First-principles data

Pd5CaGe3 (space group Cmcm, No. 63) by r2SCAN → atomic volume 18.0 Å³/atom
Be3As2 (space group I-42d, No. 122) by BEEF-vdW → atomic volume 14.9 Å³/atom
OsCoW2B2 (space group Pmc21, No. 26) by r2SCAN → atomic volume 11.0 Å³/atom
Li6Si2O7 (space group P-421m, No. 113) by r2SCAN+rVV10 → atomic volume 9.4 Å³/atom; vs observed: volume 9.68 Å³/atom (diffraction)
PtBaS (space group Pnma, No. 62) by PBE → atomic volume 28.2 Å³/atom
Ni2Rb7F11 (space group I4/mmm, No. 139) by r2SCAN+U → atomic volume 18.2 Å³/atom
Al2NbSc (space group I4/mmm, No. 139) by r2SCAN → atomic volume 17.6 Å³/atom
ThCBr (space group C2/m, No. 12) by r2SCAN+rVV10 → atomic volume 23.4 Å³/atom
VAg3S4 (space group Pmn21, No. 31) by r2SCAN+rVV10 → atomic volume 21.6 Å³/atom
CrNa2KF6 (space group Fm-3m, No. 225) by r2SCAN+U → atomic volume 16.1 Å³/atom
Ca2CrMoO6 (space group P21/c) by r2SCAN+U → atomic volume 11.3 Å³/atom
InNiLa (space group P-62m, No. 189) by r2SCAN → atomic volume 22.4 Å³/atom
CdRb3AsBr2 (space group R3m, No. 160) by r2SCAN → atomic volume 36.8 Å³/atom
LaBaKTeO6 (space group P21, No. 4) by r2SCAN → atomic volume 15.8 Å³/atom
Bi2Hg2Os7Hf9 (space group P4mm, No. 99) by r2SCAN+rVV10 → atomic volume 19.3 Å³/atom
HgBr2 (space group Cmc21, No. 36) by r2SCAN+D4 → atomic volume 32.8 Å³/atom; vs observed: volume 32.73 Å³/atom (diffraction)
AlOs2Np (space group Fm-3m, No. 225) by r2SCAN → atomic volume 16.7 Å³/atom
AlLiK4S4 (space group I222, No. 23) by PBE → atomic volume 26.7 Å³/atom
Ru2MgSb (space group P63/mmc, No. 194) by r2SCAN → atomic volume 17.1 Å³/atom
MnFe2SnS6 (space group P-3m1) by r2SCAN → atomic volume 21.4 Å³/atom
BaGeOsO6 (space group P312, No. 149) by r2SCAN → atomic volume 14.6 Å³/atom
PdCs2Sb2 (space group I4/m, No. 87) by r2SCAN → atomic volume 46.1 Å³/atom
CoOF (space group P3m1, No. 156) by r2SCAN+rVV10 → atomic volume 9.9 Å³/atom
Fe2LuCP (space group Cmcm, No. 63) by r2SCAN → atomic volume 12.3 Å³/atom